Q: What does DFT (r2SCAN) give for PtCo2Fe2 (R3m)?
A: The average DOS within approximately ±0.4 eV of the Fermi level is 0.716 states/eV per atom, the spin polarization near the Fermi level is -59.37 % and the maximum atom-resolved spin moment is 3.097 μB.

Task: estimate the DFT (PBEsol) result for aluminum-site iron (site 1 of 2) in Al3Ru5Ti2 (P-1) (1 out of 9).
Answer: average DOS within approximately ±0.4 eV of the Fermi level 0.596 states/eV per atom, spin polarization near the Fermi level 0.82 %, M_tot per cell 2.799 μB and maximum atom-resolved spin moment 2.502 μB

Q: What does hybrid DFT (HSE06) give for the (100) surface of TiV3 (P4/nmm) (4.5 Å film) (remark: doubtful: it includes the strain energy of another functional's geometry)?
A: The surface energy γ is 2.30 J m⁻².

Experiment gives BaSiN2 (Cmce) an optical gap of 4.1 eV (roughly, at an unstated temperature).
Task: estimate the r2SCAN50 result for BaSiN2 (I-42d).
Answer: calculated electronic band gap 6.05 eV

Task: estimate the DFT (PBEsol) result for oxygen-site phosphorus (site 1 of 5) in V2BaO6 (C222) (1 out of 18).
Answer: a-axis length 8.811 angstrom, b 13.12 angstrom, lattice parameter c 7.901 angstrom, average distance from the dopant site to its 2 nearest neighbors 2.251 angstrom and change in average atomic volume 7.524 %

Q: What does DFT (r2SCAN) give for In8AlGaP4Sb6 (C2)?
A: The E_f is -0.25 eV/atom.

Q: What does hybrid DFT (HSE06) give for the (100) surface of HfTaSi (P4/nmm) (5.7 Å film)?
A: The average DOS within approximately ±0.2 eV of the Fermi level is 0.639 states/eV per atom.

Task: estimate the hybrid DFT (HSE06) result for the (010) surface of Ca2AlTaO6 (P21/c) (5.4 Å film).
Answer: calculated electronic band gap 4.59 eV

Q: What does DFT (r2SCAN) give for silicon-site lead in Ti5Si2Bi (Fmmm) (1 out of 8)?
A: The average DOS within approximately ±0.4 eV of the Fermi level is 0.933 states/eV per atom.

Q: What does hybrid DFT (HSE06) give for a (101)-oriented surface of Ir4FeRu4 (I4/mmm) (d_slab = 3.4 Å) (remark: doubtful)?
A: The electron work function is 4.79 eV.

Q: What does hybrid DFT (HSE06) give for the (100) surface of Ti8ZnSb2 (C2/m) (13.5 Å film)?
A: The electron work function is 4.14 eV.

Task: estimate the DFT (r2SCAN) result for MgBa2As2 (Ibam).
Answer: a-axis length 7.177 angstrom, b 13.47 angstrom and lattice parameter c 6.654 angstrom

Q: What does MACE-MPA-0+D3(BJ) (machine-learned potential) give for BiBa2Sb3O8 (Cm)?
A: The volume is 20.9 Å³/atom.

Q: What does hybrid DFT (HSE06) give for the (100) surface of Au5Ag4In2 (Pbam) (10.5 Å film)?
A: The average DOS within approximately ±0.2 eV of the Fermi level is 0.284 states/eV per atom.

Task: estimate the PET-MAD-S 1.6 (machine-learned potential) result for Nb3VMo2Si4 (Amm2).
Answer: E_f -0.56 eV/atom

Q: What does DFT (LDA) give for the (100) surface of CoPdP (P4/nmm) (7.1 Å film) (remark: doubtful: it includes the strain energy of another functional's geometry)?
A: The surface energy γ is 2.07 J m⁻².

Task: estimate the hybrid DFT (HSE06) result for the (010) surface of Pb4SSeTe2 (C2/m) (11.0 Å film).
Answer: valence band maximum below the vacuum level 4.77 eV

Task: estimate the hybrid DFT (HSE06) result for AlGaInAsSb2 (P1).
Answer: E_onset (α = 10 μm⁻¹) 2.074 eV, optical reflectance for 589 nm light 39.13 %, RI at 589 nm 4.275, absorption index k at 589 nm 0.518, RI at 193 nm 1.122 and absorption index k at 193 nm 2.549

Q: What does DFT (PBEsol) give for the (001) surface of Hf4TaN4 (I4/m) (6.8 Å film)?
A: The surface energy γ is 1.87 J m⁻².

Task: estimate the DFT (LDA) result for strontium-site barium in WCa2SrN4 (Pmn21) (1 out of 4).
Answer: calculated widest DOS gap near the Fermi level EF 2.591 eV and calculated occupied-unoccupied gap 2.591 eV

Task: estimate the DFT (r2SCAN) result for selenium-site sulfur in a sheet of TiSe2 (1 out of 24).
Answer: a-axis length 3.549 angstrom, out-of-plane distance between the outermost atoms 3.072 angstrom, average distance from the dopant site to its 3 nearest neighbors 2.417 angstrom and relative change in area per atom -0.326 %

Q: What does DFT (r2SCAN) give for a (10-10)-oriented surface of SnPtY (P-62m) (d_slab = 19.3 Å)?
A: The calculated electronic band gap is 0.00 eV.

Q: What does r2SCAN+D3(BJ) give for selenium-site arsenic in Ga3InTe3Se (P3m1) (1 out of 4) (remark: doubtful: the moment doesn't fit the electron count, so bands are partly filled on this k-mesh)?
A: The M_tot per cell is 0.556 μB and the maximum atom-resolved spin moment is 0.052 μB.

Task: estimate the DFT (PBEsol) result for Ce4Te3SeF4 (I4mm).
Answer: average DOS within approximately ±0.4 eV of the Fermi level 2.355 states/eV per atom, spin polarization near the Fermi level 88.11 %, maximum atom-resolved spin moment 0.950 μB and ΔE_mix vs. P4/nmm CeTeF and P4/nmm CeSeF 18.23 meV atom⁻¹

Task: estimate the DFT (r2SCAN) result for Pt5Ag3 (Amm2).
Answer: a-axis length 2.775 angstrom, b 16.14 angstrom, lattice parameter c 5.670 angstrom, crystal density 16.99 g/cm^3, average nearest-neighbor distance 2.750 angstrom and mean interatomic distance between platinum and its 12 nearest neighbouring atoms 2.816 angstrom

Task: estimate the hybrid DFT (HSE06) result for a (110)-oriented surface of Co4Ir5 (I4/mmm) (d_slab = 11.0 Å) (remark: not the ground state; doubtful: the cells may be in different spin or electronic states, so their differences needn't come from the stated change).
Answer: magnetic moment per atom 1.15 Bohr magnetons per atom

Task: estimate the hybrid DFT (HSE06) result for a (10-10)-oriented surface of SnY2C (P63/mmc) (d_slab = 9.3 Å).
Answer: average DOS within approximately ±0.2 eV of the Fermi level 0.324 states/eV per atom

Task: estimate the DFT (PBEsol) result for a neutral silver monovacancy (site 2 of 7) in BiAg14Au (Amm2) (32 atoms per supercell).
Answer: average DOS within approximately ±0.4 eV of the Fermi level 0.307 states/eV per atom

Q: What does DFT (r2SCAN) give for Ca2Cs2H2Cl3F (Fmmm)?
A: The volume is 25.5 Å³/atom.

Q: What does DFT (PBEsol) give for Ga substituting for Sc in rock-salt ScS (Fm-3m) (1 in 16)?
A: The substitution energy is 3.06 eV.

Task: estimate the r2SCAN+SOC result for neutral palladium on the silver site in Ag2Au9Pd (P4/mmm) (relative to the pure elements, supercell of 24 atoms) (remark: doubtful: it includes the strain energy of another functional's geometry).
Answer: energy of formation -0.19 eV

When FeF2 (P42/mnm) is measured, the volume is 12.17 Å³/atom (diffraction).
Q: What does DFT (LDA) give for FeF2 (C2/m) (remark: not the ground state)?
A: The volume is 11.1 Å³/atom.